First-principles data

When the lithium aluminum niobium oxide Li3Al2Nb3O12 in R-3 is calculated with r²SCAN, the calculated band gap is 3.1 eV. We ran r2SCAN, of the electrons alone, at long wavelengths on NaTaO3 in R3c and found that its refractive index is 2.146 and its birefringence is 0.006. We ran r2SCAN+rVV10 on AlTeI in Pnnm and found that its mean electron mass is 0.40 m_e. We ran r²SCAN on the yttrium titanium molybdenum oxide Y2Ti3MoO12 in P-1 and found that its electronic permittivity is 5.11, its lowest optical vibration is 74 cm⁻¹ and its highest vibration at Γ, with the longitudinal shift is 905 cm⁻¹. We ran r2SCAN+U on the nickel manganese oxide Ni3MnO4 in Pm-3m and found that its calculated least direct gap is 1.76 eV. When Sr2Sb2O2Se3 in C2/c is calculated with r2SCAN+rVV10 with independent particles and HSE06's gap, the electronic permittivity by independent particles is 9.18, the spread of the onset of absorption between polarisations is 0.81 eV, the limiting solar efficiency of a film 500 nm thick is 26.4 % and the absorption coefficient at 589 nm is 6.33 per μm. When the strontium platinum arsenide SrPtAs in P63/mmc is calculated with r²SCAN, the energy of formation is -1.1 eV/atom. We ran r²SCAN on GeP4Br4 in F-43m and found that its net moment is 0.0 μB/atom. We ran r2SCAN+rVV10 on Bi2PoTe2 in R-3m and found that its energy of formation is -0.2 eV/atom. We ran r²SCAN on NbW in Pm-3m and found that its net moment is 0.0 μB/atom. We ran phonons alone in r2SCAN, at 300 K on the lanthanum platinum silicide LaPtSi in P-6m2 and found that its mean free path of electrons at 300 K in r2SCAN is 3.4 nm. We ran r²SCAN on the lutetium gallium sulfide LuGaS2 in R3m and found that its density is 5.47 g/cm³, its energy above competing phases is 190 meV/atom and its cohesive energy is 4.73 eV/atom. We ran r²SCAN on chalcopyrite CuInS2 and found that its energy of formation is -0.6 eV/atom. When it is measured, the formation enthalpy is -222 kJ/mol, or -0.574 eV per atom (give or take 0.034, from 902 to 1,110 K, by Knudsen-cell mass spectrometry). When the yttrium gold silicide YAu4Si2 in Cmmm is calculated with r²SCAN, the density is 12.14 g/cm³, the energy above competing phases is -16 meV/atom, the cohesive energy is 4.35 eV/atom and the states at Fermi level is 0.28 per eV per atom. We ran r²SCAN on NaHS in P21/m and found that its energy of formation is -0.8 eV/atom. Measurements on NaHS (R-3m) find a formation enthalpy of -56.5 kcal/mol (298 K). When the cesium platinum selenide Cs2Pt3Se4 in Fmmm is calculated with PBE, the net moment is 0.0 μB/atom. When Ag2ZnTeI2 in P63mc is calculated with r2SCAN+rVV10, the hole mass in the heaviest direction is 1.32 mₑ, the holes' distance to the next band at their edge is 0.00 eV, the electrons' least distance to the next band, among the states near their edge is 0.28 eV, the holes' least distance to the next band, among the states near their edge is 0.00 eV, the distance from the electrons' edge to the other spin's is 0.00 eV and the distance from the holes' edge to the other spin's is 0.00 eV. When the Sr-Ca-Rh compound SrCa2Rh in Cmcm is calculated with r²SCAN, the density is 3.50 g/cm³, the energy above competing phases is 26 meV/atom, the cohesive energy is 3.11 eV/atom and the states at Fermi level is 0.59 per eV per atom. When wurtz-kesterite Ag2ZnSiS4 is calculated with r²SCAN, the calculated band gap is 2.2 eV. When it is measured, the optical gap is 3.28 eV. When the Nb-Mo compound NbMo3 in Fm-3m is calculated with r²SCAN, the density is 9.80 g/cm³, the energy above competing phases is -1 meV/atom, the cohesive energy is 5.92 eV/atom and the states at Fermi level is 0.53 per eV per atom. We ran r2SCAN+rVV10 on K2AuBi in Cmcm and found that its frequency of ²⁰⁹Bi's highest NQR line is 62.8 MHz. When PdSeS in P212121 (temperature: 300) is calculated with Boltzmann equation in PET-MAD, on a structure that the potential relaxed and DFT didn't, the mean lattice thermal conductivity at 300 K by the Boltzmann equation in a learned potential is 9.90 W/(m K), the mean lattice thermal conductivity with one isotope of each element at 300 K by the Boltzmann equation in a learned potential is 10.27 W/(m K), the mean width of the phonons, as a share of their frequency, at 300 K by the Boltzmann equation in a learned potential is 0.9 %, the share of the lattice thermal conductivity that is tunnelling between modes at 300 K by the Boltzmann equation in a learned potential is 1 %, the share of the heat-carrying phonons' scattering that is by four-phonon collisions at 300 K by the Boltzmann equation in a learned potential is 13 % and the free path beyond which half of the heat is carried at 300 K by the Boltzmann equation in a learned potential is 48.5 nm. When La2TeI2 in R-3m is calculated with r2SCAN+rVV10, the energy of formation is -1.7 eV/atom. We ran r2SCAN, from the optical spectrum on the calcium lead gold oxide CaPb2AuO6 in Cmmm and found that its plasma energy of the free electrons is 2.29 eV. We ran r2SCAN, Reuss's bound at 300 K on the cobalt nickel beryllium silicide CoNiBeSi in P4/nmm and found that its Reuss bulk modulus at 300 K by r2SCAN is 211.4 GPa. When ScB2C2 in Pbam is calculated with r²SCAN, the volume is 9 Å³/atom. When the Sr-Tl compound SrTl in Pm-3m (wavelength: 633, thickness: 10) is calculated with r²SCAN, the redness a* is 11, the yellowness b* is 2, the chroma C* is 11, the share of sunlight that a flat surface absorbs is 31 %, the share of daylight that a film 10 nm thick passes is 44 % and the width of the hyperbolic range of photon energy is 0.00 eV. When the potassium copper selenide K2Cu9Se8 in C2/m (element: K) is calculated with a learned potential, harmonic, on a structure that the potential relaxed and DFT didn't, the lowest optical phonon at Γ (negative if imaginary) by a learned potential is 23 cm⁻¹, the highest phonon at Γ without the LO shift by a learned potential is 329 cm⁻¹, the lowest phonon among the waves that double the cell (negative if imaginary) by a learned potential is 11 cm⁻¹, the most imaginary phonon (negative, or 0 if there is none) by a learned potential is 0 cm⁻¹, the top of the phonon spectrum by a learned potential is 333 cm⁻¹ and the mean phonon frequency by a learned potential is 134 cm⁻¹. We ran HSE06 on the rubidium lithium zinc selenide RbLiZnSe2 in P3m1 and found that its calculated band gap is 2.1 eV. When the Nb-Tc-Fe compound Nb2Tc3Fe in P4/mmm is calculated with r²SCAN, the density is 9.77 g/cm³, the cohesive energy is 6.23 eV/atom and the states at Fermi level is 0.762 per eV per atom. We ran HSE06 on Sn2P2Se6 in R-3 and found that its calculated band gap is 1.5 eV. In experiments on Sn2P2Se6 (Pc), the band gap is 2.0 eV (77 K). We ran r2SCAN, from the optical spectrum on Ta2CS2 in P63/mmc and found that its plasma energy of the free electrons is 2.27 eV.